First-principles data

compound & symmetry & case & experiment & method & remark & result \\
\hline
In$_4$P$_2$NSb & R3m & - & - & WC & - & average volume per atom 25.3 Å³ per atom \\
GeTaCSn & Pmm2 & at 20 GPa & - & DFT-LDA & - & average DOS within approximately ±0.2 eV of the Fermi level 0.478 states/eV per atom \\
Sr2CoTeO6 & I4/m & - & Sr2CoTeO6 (P21/c): highest zone-centre phonon 753 cm⁻¹ (powder, 295 K, unpolarised Raman scattering) & PET-OMat-S (machine-learned potential) & without LO-TO splitting & highest optical phonon frequency at Γ 677 cm-1 \\
NbReS$_4$ & P$\bar{6}$m2 & - & - & rev-vdW-DF2 & - & a 3.280 Å; unit-cell parameter c 11.79 Å; density ρ 6.155 g cm⁻³; mean distance to the closest neighbouring atom 2.436 Å; minimum distance from S to its nearest neighbors 2.405 Å; maximum distance from S to its first-shell neighbors 2.467 Å \\
NiCu & Pm$\bar{3}$m & - & - & SevenNet-l3i5 (machine-learned potential) & - & ΔE$_f$ 0.05 eV per atom \\
Ba$_2$FeTaO$_6$ & P4/mmm & -3% biaxial strain in the (001) plane & - & DFT (PBE) & not the ground state & strain perpendicular to the (001) plane 3.565 % \\
Tm$_2$V$_{17}$B$_2$ & C2/m & - & - & DFT (PBE) & - & ΔE$_f$ 0.07 eV per atom \\
tausonite (SrTiO$_3$) & - & +1.5% uniaxial strain along [111] & unstrained SrTiO3 (perovskite, Pm-3m): band gap 3.25 eV (indirect) & optB88-vdW & - & calculated band gap 1.78 eV \\
InGaNSb & P3m1 & - & - & optB86b-vdW & - & average DOS within approximately ±0.2 eV of the Fermi level 0.258 states/eV per atom \\
LiTaO$_3$ & R$\bar{3}$c & - & LiTaO3 (R3c): band gap 4.5 eV (UV absorption edge) & HSE06 hybrid DFT & - & calculated band gap 4.76 eV \\
ZrNCl & - & two-dimensional (2D) nanosheet & - & PBE0@PBE & - & E$_{vac}$ − E$_{VBM}$ 7.74 eV \\
Ga$_2$Te$_3$ & - & two-dimensional (2D) nanosheet & - & DFT (PBEsol) & - & average DOS within approximately ±0.2 eV of the Fermi level 0.454 states/eV per atom; mean 2D Young's modulus 46.22 N/m \\
ZrTiN$_2$ & R$\bar{3}$m & - & - & revPBE & - & ΔE$_f$ -1.76 eV per atom \\
Sc2PbSe4 & Pnma & - & - & r2SCANh & - & calculated smallest valence-to-conduction band gap at the same k-point 2.318 eV \\
Ni2AuSn & Cmcm & -2.4% uniaxial strain along [100] & - & DFT (PBEsol) & - & a 5.921 Å; lattice parameter b 8.896 Å; unit-cell parameter c 4.322 Å; density ρ 12.64 g cm⁻³; mean distance to the closest neighbouring atom 2.597 Å; minimum distance from Sn to its nearest neighbors 2.594 Å \\
LaTaO4 & P-4m2 & - & - & HSE06@PBE & - & calculated smallest valence-to-conduction band gap at the same k-point 4.300 eV \\
SnSb2S2Te2 & I-4m2 & - & - & DFT (PBE) & - & ΔE$_f$ -0.04 eV per atom \\
C7Si & P3m1 & - & - & DFT (PBEsol) & - & density ρ 3.443 g cm⁻³; mean distance to the closest neighbouring atom 1.572 Å; a 2.654 Å; unit-cell parameter c 8.871 Å; average C-site bond length (4 nearest neighbors) 1.622 Å \\
In2NP & P-6m2 & - & - & HSE06 hybrid DFT & - & calculated band gap 0.00 eV \\
BiSb$_3$Se$_2$Te$_4$ & R3m & -3% biaxial strain in the (0001) plane & - & PET-OMat-S+D3(BJ) (machine-learned potential) & - & total energy per atom referenced to zero strain 10.32 meV per atom; average in-plane stress (tensile positive) -1.881 GPa \\
NaLiTaNbO$_6$ & R3 & - & - & LDA+U & - & conduction-band effective mass 1.04 mₑ \\
Ba$_3$ZrTi$_2$O$_9$ & P4mm & -0.5% uniaxial strain along [001] & - & r2SCAN meta-GGA & - & a 4.086 Å; unit-cell parameter c 12.13 Å; density ρ 6.091 g cm⁻³; mean distance to the closest neighbouring atom 2.162 Å; minimum distance from O to its nearest neighbors 1.904 Å; maximum distance from O to its first-shell neighbors 2.104 Å \\
TaNbS$_3$Se & P3m1 & +1.6% biaxial strain in the (0001) plane & - & PBE+D3(BJ) & - & a 3.385 Å; unit-cell parameter c 12.02 Å; density ρ 6.252 g cm⁻³; mean distance to the closest neighbouring atom 2.499 Å; minimum distance from Ta to its nearest neighbors 2.467 Å; maximum distance from Ta to its first-shell neighbors 2.608 Å \\
Cs$_2$Zn$_3$ZrF$_{12}$ & R$\bar{3}$m & - & - & r2SCAN meta-GGA & - & a 7.396 Å; density ρ 4.247 g cm⁻³; mean distance to the closest neighbouring atom 2.112 Å; minimum distance from Zn to its nearest neighbors 1.974 Å \\